DFT results

formula; symmetry; case; theory; remark; result; experiment
Ag1 Co2 Pd1; P2₁/m; -; PBEsol; -; heat of formation 0.15 eV per atom; -
Br1 Ir1 Te1; R3m; -; rVV10; -; calculated direct band gap 1.267 eV; -
CaNi3Si2; P6/mmm; -; r2SCAN; -; "elastic stiffness c33 304.8 GPa; elastic stiffness c44 93.18 GPa; Hill-averaged Poisson ratio 0.268; aggregate compressional wave velocity V_P 6.654 km/s; transverse sound velocity v_t of the polycrystalline aggregate 3.745 km/s; elastic Debye temperature θ_D 516.8 K"; -
cubic Laves phase LaAl₂; -; -; MACE-MPA-0 (machine-learned potential); -; lowest q = 0 optical phonon frequency ν_opt (minus sign if imaginary) 84.70 cm-1; -
O8 Pd4 Sr1; R-3m; +3% biaxial strain in (0001), no Poisson relaxation; BEEF-vdW; -; "E(ε) − E(0) 18.41 meV atom⁻¹; average of the two in-plane principal stresses (tension taken as positive) 6.115 GPa"; -
Fe6 Ni7 Pt1; P4/mmm; external pressure of 6 GPa; PBEsol+DMFT; -; "largest lasting magnetic moment of any d shell in the paramagnetic regime 2.270 μ_B; max. d-shell μ_inst 2.615 μ_B"; -
Se1 Te2; R3m; -; r²SCAN+D3(BJ); -; calculated direct band gap 0.817 eV; -
In3AlB8; P6/mmm; -; LDA; doubtful: it includes the strain energy of another functional's geometry; heat of formation 0.38 eV per atom; -
Mg1 S1; P6₃mc; -; GLLB-SC; -; calculated energy band gap 6.35 eV; -
NaFeF6; R-3; -; r2SCAN; -; volume per atom 11.7 A^3/atom; -
Cr2OSBr2; Pmmn; at 1.5 GPa; HSE06; -; net spin moment 1.00 μB per atom; -
Pt1 Ta5; C2/m; -; HSE06; -; mean density of states in a window of roughly ±0.2 eV centred on E_F 0.483 states/eV per atom; -
Al1 Li1 Ni2; P4/mmm; -; r2SCAN; -; heat of formation -0.31 eV per atom; -
Co1 F1 O1; P4₁2₁2; collinear uudd ordering; HSE06; doubtful; calculated direct band gap 1.903 eV; -
Cr1 N5 Nb3 V1; R3m; -; MS0; -; "mean density of states in a window of roughly ±0.2 eV centred on E_F 0.371 states/eV per atom; spin polarization near the Fermi level 8.82 %; highest spin moment of any atom 2.617 μ_B"; -
C1 Si4; Imm2; -; PET-OMAD-S (machine-learned potential); -; bulk elastic modulus 111 GPa; -
Al1 O6 Sn2 Ta1; Fm-3m; with the lattice vectors of ScSn₂TaO₆; HSE06; -; "calculated direct band gap 2.940 eV; median optical transition energy E_med 6.076 eV"; -
ordered Hf₂Mo₀.₅W₀.₅Pb; P4/mmm; +3% biaxial strain in (100), no Poisson relaxation; r2SCAN; -; "average distance from each atom to its closest neighbor 2.962 angstrom; shortest Pb–X distance (X in the first shell) 3.113 angstrom; longest Pb–X distance (X = first-shell neighbor) 3.580 angstrom"; -
Eu1 Mg2; P6/mmm; -; PBEsol+SOC; -; net spin moment 2.39 μB per atom; -
Co2 Si4 V1 W2; P3m1; -; r2SCAN; -; "ρ 8.310 g/cm^3; average distance from each atom to its closest neighbor 2.358 angstrom; unit-cell edge length a 3.954 angstrom; unit-cell edge length c 9.574 angstrom; ⟨d⟩ from the V site to its 8 NNs 2.443 angstrom"; -
Fe6IrAl; R-3m; -; PBEsol; doubtful: two programs disagree under PBEsol; mean density of states in a window of roughly ±0.2 eV centred on E_F 0.820 states/eV per atom; -
Mg1 Mn3 S1 Se1 Te2; Cm; with the lattice vectors of MgCd₃SeSTe₂; r2SCAN; -; net spin moment 1.88 μB per atom; -
Mo1 Ni7; P-6m2; -; r2SCAN; -; "unit-cell edge length a 5.001 angstrom; unit-cell edge length c 4.065 angstrom; ρ 9.558 g/cm^3; average distance from each atom to its closest neighbor 2.478 angstrom"; -
As1 Te1; Fm-3m; [001] axis strained by +1%, remaining dimensions unchanged; r²SCAN+D3(BJ); -; "mean density of states in a window of roughly ±0.2 eV centred on E_F 0.474 states/eV per atom; mean Fermi speed 15.95 10⁵ m/s; E(ε) − E(0) 1.038 meV atom⁻¹; uniaxial stress (tension positive) 1.453 GPa"; -
ordered GaSe₀.₇₅S₀.₂₅; Cm; Cm-type order, 50% pairs of dissimilar atoms; r²SCAN+D3(BJ)-ATM; -; total energy minus that of the Cm configuration in which 39% of pairs are unlike -1.648 meV atom⁻¹; -
Ag2 Cu1 In2 Ni1; P3m1; -; MACE-MPA-0 (machine-learned potential); without LO-TO splitting; top zone-centre optical mode 175 cm-1; -
Ga4 Ge1 Pb4 S12; P-42₁c; +3.6% biaxial strain in (001), no Poisson relaxation; DD-PBE0; -; calculated energy band gap 3.45 eV; unstrained Ga4 Ge1 Pb4 S12 (tetragonal, P-421c): band gap = 2.35 eV (approximate)
Ti5 Zn3; Cmmm; with the lattice vectors of Ti₅Al₃; HSE06; -; mean density of states in a window of roughly ±0.2 eV centred on E_F 0.678 states/eV per atom; -
Cd5 Mg1 S6; C222; -; HSE06; -; calculated energy band gap 2.47 eV; -
Zr2Si; I4/mcm; -1.2% uniaxial strain along [110]; r2SCAN; -; volume per atom 19.3 A^3/atom; unstrained Zr2Si (I4/mcm): volume = 19.29 Å³/atom (diffraction)
In5AlGa2PAs7; Pm; -1.5% biaxial strain in the (100) plane; r2SCAN; -; volume per atom 25.4 A^3/atom; -
Ni1 Ru2 W1; P4/mmm; -; MACE-MPA-0 (machine-learned potential); -; heat of formation -0.04 eV per atom; -